Simulation summary

According to r²SCAN, Sr3AlAs3 (No. 64) has a lattice constant a of 19.22 Å, a lattice constant b of 6.597 Å, a lattice constant c of 12.74 Å, a density of 4.231 g/cm³, a mean distance to the nearest neighbour of 2.772 Å and a shortest distance from Sr to its first shell of neighbours of 3.132 Å. Experimentally, it has a = 19.149 Å (single crystal, 200 K, single-crystal X-ray diffraction, on the paper's own axes). Experimentally, Sr3AlAs3 (orthorhombic) has a density of 4.29 g/cm³ (200 K, from X-ray cell).
According to PBEsol, CoPd (No. 166) (+0.75% equibiaxial strain in (10-10)) has a lattice constant a of 2.639 Å, a lattice constant c of 12.77 Å, a density of 10.62 g/cm³, a mean distance to the nearest neighbour of 2.621 Å, a shortest distance from Co to its first shell of neighbours of 2.621 Å and a longest distance from Co to its first shell of neighbours of 2.667 Å.
According to PBEsol, GaAlO3 (No. 161) (-1.2% equibiaxial strain in (0001)) has a lattice constant a of 4.832 Å, a lattice constant c of 13.30 Å, a density of 5.361 g/cm³, a mean distance to the nearest neighbour of 1.872 Å, a shortest distance from O to its first shell of neighbours of 1.865 Å and a longest distance from O to its first shell of neighbours of 2.083 Å.
At the PBEsol level, MnVPAs (No. 156) shows a lattice constant a of 3.190 Å, a lattice constant c of 6.091 Å, a density of 6.550 g/cm³ and a mean distance to the nearest neighbour of 2.344 Å.
According to r²SCAN, rhombohedral ScF3 (No. 167) (remark: doubtful) has a lattice constant a of 5.689 Å.
At the PBE level, CrFe3O6 (R3) (-2% biaxial strain in the (0001) plane) shows a lattice constant a of 4.917 Å, a lattice constant c of 14.07 Å, a density of 5.336 g/cm³, a mean distance to the nearest neighbour of 1.918 Å, a shortest distance from Cr to its first shell of neighbours of 1.914 Å and a longest distance from Cr to its first shell of neighbours of 1.996 Å.
At the PBE level, BaSrTi2Se6 (No. 123) (at 8 GPa) shows a lattice constant a of 4.881 Å, a lattice constant c of 9.746 Å, a density of 5.681 g/cm³, a mean distance to the nearest neighbour of 2.636 Å, a shortest distance from Ti to its first shell of neighbours of 2.427 Å and a longest distance from Ti to its first shell of neighbours of 2.446 Å.
At the PBEsol level, Rb2PdC2 (No. 164) shows a lattice constant a of 5.334 Å, a lattice constant c of 5.234 Å, a density of 3.880 g/cm³ and a mean distance to the nearest neighbour of 2.154 Å. In experiments on Rb2PdC2 (P-3m1), a = 5.357, c = 5.289 Å (298 K, neutron powder diffraction).
At the LDA level, wurtzite AlN (P63mc) shows a lattice constant a of 3.094 Å, a lattice constant c of 4.954 Å, a density of 3.314 g/cm³, a mean distance to the nearest neighbour of 1.880 Å and a shortest distance from Al to another atom of 1.880 Å. As measured, it has a = 3.111, c = 4.979 Å (wurtzite) and a density of 3.25 g/cm³ (ceramic).
At the LDA level, Hf3Mo3C2N4 (No. 156) (+1.5% equibiaxial strain in (11-20)) shows a lattice constant a of 2.995 Å, a lattice constant c of 17.20 Å, a density of 11.37 g/cm³, a mean distance to the nearest neighbour of 2.212 Å, a shortest distance from C to its first shell of neighbours of 2.174 Å and a longest distance from C to its first shell of neighbours of 2.322 Å.
According to PBEsol, RhCo (No. 156) (+2.4% equibiaxial strain in (0001)) has a lattice constant a of 2.665 Å, a lattice constant c of 8.145 Å, a density of 10.72 g/cm³, a mean distance to the nearest neighbour of 2.483 Å, a shortest distance from Co to its first shell of neighbours of 2.409 Å and a longest distance from Co to its first shell of neighbours of 2.665 Å.
According to PBE+U, Eu6Pd6P17 (No. 217) has a lattice constant a of 10.52 Å.
At the PBEsol level, TaVO5 (Pm) (at 3 GPa) shows a lattice constant a of 3.747 Å, a lattice constant b of 3.603 Å, a lattice constant c of 6.285 Å, a density of 6.197 g/cm³, a mean distance to the nearest neighbour of 1.817 Å and a shortest distance from O to its first shell of neighbours of 1.677 Å.
At the r²SCAN level, HfTi3N4 (No. 12) (-2% equibiaxial strain in (100)) shows a lattice constant a of 10.23 Å, a lattice constant b of 2.996 Å, a lattice constant c of 5.204 Å, a density of 7.983 g/cm³, a mean distance to the nearest neighbour of 2.104 Å and a shortest distance from N to its first shell of neighbours of 2.077 Å.
At the PBE level, Te2SeO9 (P-3m1) (at 4 GPa) shows a lattice constant a of 5.306 Å, a lattice constant c of 6.500 Å, a density of 5.009 g/cm³, a mean distance to the nearest neighbour of 1.848 Å, a shortest distance from Se to its first shell of neighbours of 1.811 Å and a longest distance from Se to its first shell of neighbours of 1.811 Å.
According to PBE, W3GeSi5 (No. 8) has a lattice constant a of 8.576 Å, a lattice constant b of 3.253 Å, a lattice constant c of 9.757 Å, a density of 10.08 g/cm³, a mean distance to the nearest neighbour of 2.618 Å and a β of the conventional cell of 112.3 °.
According to PBEsol, cubic BAs (F-43m) has a lattice constant a of 4.774 Å, a density of 5.232 g/cm³, a mean distance to the nearest neighbour of 2.067 Å and a shortest distance from B to another atom of 2.067 Å. When it is measured, a = 4.777 Å and the density is 5.22 g/cm³.
At the PBE level, PbSi2Ge3 (No. 119) (I-4m2-ordered) shows a lattice constant a of 4.118 Å, a lattice constant c of 17.92 Å, a density of 5.259 g/cm³ and a mean distance to the nearest neighbour of 2.504 Å.
At the PBEsol level, In3Ga2AlSb6 (Cm) (-1.5% biaxial strain in the (001) plane) shows a lattice constant a of 22.89 Å, a lattice constant b of 4.410 Å, a lattice constant c of 7.796 Å, a density of 5.538 g/cm³, a mean distance to the nearest neighbour of 2.687 Å and a shortest distance from Al to its first shell of neighbours of 2.635 Å.
At the PBE level, GeSiCSn (No. 8) shows a lattice constant a of 13.52 Å, a lattice constant b of 3.803 Å, a lattice constant c of 6.515 Å, a density of 5.119 g/cm³, a mean distance to the nearest neighbour of 2.124 Å and a β of the conventional cell of 116.3 °.
According to PBEsol, Na2PdC2 (P-3m1) (-1% biaxial strain in the (0001) plane) has a lattice constant a of 4.414 Å, a lattice constant c of 5.216 Å, a density of 3.329 g/cm³, a mean distance to the nearest neighbour of 1.942 Å, a shortest distance from Pd to its first shell of neighbours of 1.973 Å and a longest distance from Pd to its first shell of neighbours of 1.973 Å. When unstrained Na2PdC2 (P-3m1) is measured, a = 4.464 Å (powder diffraction).
At the PBE level, RhAg2Cu2Al5 (No. 8) shows a lattice constant a of 12.70 Å, a lattice constant b of 4.185 Å, a lattice constant c of 7.052 Å, a density of 6.111 g/cm³, a mean distance to the nearest neighbour of 2.543 Å and a β of the conventional cell of 122.7 °.
According to PBE, Ag3CuIn2Sn2 (Pm) (+0.8% biaxial strain in the (100) plane) has a lattice constant a of 5.705 Å, a lattice constant b of 4.440 Å, a lattice constant c of 6.803 Å, a density of 8.233 g/cm³, a mean distance to the nearest neighbour of 2.811 Å and a shortest distance from Sn to its first shell of neighbours of 2.769 Å.
At the PBEsol level, Si6C5Ge (Cm) (+1.6% uniaxial strain along [001]) shows a lattice constant a of 14.10 Å, a lattice constant b of 3.115 Å, a lattice constant c of 6.594 Å, a density of 3.552 g/cm³, a mean distance to the nearest neighbour of 1.929 Å and a shortest distance from C to its first shell of neighbours of 1.885 Å.